Simulation summary

Within DFT-HSE06, VNb (space group Fd-3m, no. 227) is found to have a calculated band-gap energy of 0.00 eV. Within DFT-HSE06, Pb2SeTe (space group R-3m, no. 166) is found to have a calculated band-gap energy of 0.94 eV. In experiments on PbSe0.5Te0.5 (alloy, Fm-3m), the band gap is 0.3 eV (300 K, optical gap).